rutile SnO$_2$ (P4$_2$/mnm), neutral V$_\text{O}$, biaxially strained by +3% in the (001) plane, supercell of 24 atoms, oxygen-rich
functional: MACE-MPA-0 (machine-learned potential)
formation energy E$_f$: 4.28 eV

ZnGa$_2$S$_4$, Cu$_\text{Zn}$ in a sheet, substituted fraction x = 1/4
functional: HSEsol
E$_{vac}$ − E$_{VBM}$: 5.27 eV

GeSi$_2$ (P3m1), neutral V$_\text{Ge}$ (next to 4 Ge), 48-atom cell, Ge-rich growth conditions
functional: PET-MAD-S 1.6 (machine-learned potential)
formation energy E$_f$: 2.69 eV

(11$\bar{2}$0)-oriented C$_3$Si surface (R3m), 7.1 Å slab
functional: PW91
remark: doubtful: it includes the strain energy of another functional's geometry
E$_{surf}$: 2.33 J/m2

Ni$_3$Fe (Pmmn)
functional: GGA-PBEsol
net magnetic moment μ: 1.12 μB per atom
experiment: Ni3Fe (Pm-3m): saturation moment per atom = 1.183 μB (magnetic induction)

In2Al3P5 (Imm2), (100) surface, 6.0 Å film
functional: GGA-PBEsol
E$_{surf}$: 0.91 J/m2

Ti$_3$TaSi$_8$ (C222), Hf$_\text{Ti}$ (site 2 of 2), substituted fraction x = 1/6
functional: GGA-PBE
unit-cell parameter a: 8.336 Å
lattice parameter b: 8.633 Å
c-axis length: 4.853 Å
average nearest-neighbor distance at the 10-coordinate dopant site: 2.743 Å
relative change in mean atomic volume: 1.898 %

Tl2WCl6 (Fm-3m), neutral H interstitial, 36-atom cell, from the pure elements
functional: DFT-LDA
formation energy E$_f$: 2.45 eV

CoSbS (P2$_1$3), Cl$_\text{S}$, substituted fraction x = 1/8
functional: GGA-PBE
theoretical width of the largest electronic gap close to E$_F$: 0.500 eV
theoretical ε(lowest unoccupied) − ε(highest occupied): 0.000 eV
experiment: CoSbS (Pbca): band gap = 0.69 eV (undoped, from high-temperature resistivity, Arrhenius fit of resistivity)

GeSi9 (Cm)
functional: DFT-LDA
theoretical width of the largest electronic gap close to E$_F$: 0.514 eV
theoretical ε(lowest unoccupied) − ε(highest occupied): 0.514 eV

(11$\bar{2}$0)-oriented AlCu surface (P$\bar{6}$m2), 5.5 Å slab
functional: DFT-LDA
E$_{vac}$ − E$_F$: 4.30 eV

TaW$_2$Si$_6$ (Fmmm)
functional: optB86b-vdW
remark: doubtful: it includes the strain energy of another functional's geometry
E$_f$: -0.34 eV atom⁻¹

WMo$_3$SSe$_7$ (Cm), isolated sheet, 2-layer
functional: r²SCAN+D3(BJ)
remark: doubtful
electron affinity χ: 4.13 eV

(11$\bar{2}$0)-oriented ordered PbSe$_{0.5}$Te$_{0.5}$ surface (R$\bar{3}$m), 8.9 Å slab
functional: LAK
electron affinity χ: 3.56 eV

Mg$_{12}$As$_6$BiP (R$\bar{3}$m)
functional: PET-OMAD-S (machine-learned potential)
isotropic shear modulus μ (Hill approximation): 29.69 GPa
Young's modulus (Voigt–Reuss–Hill average): 73.94 GPa
stiffness matrix element C11: 89.91 GPa
stiffness matrix element C12: 28.29 GPa
stiffness matrix element C13: 29.68 GPa
stiffness matrix element C33: 80.37 GPa

SnGeBi4Te8 (C2/m), sheet, 2 layers
functional: HSE06@PBE
E$_{vac}$ − E$_{VBM}$: 5.07 eV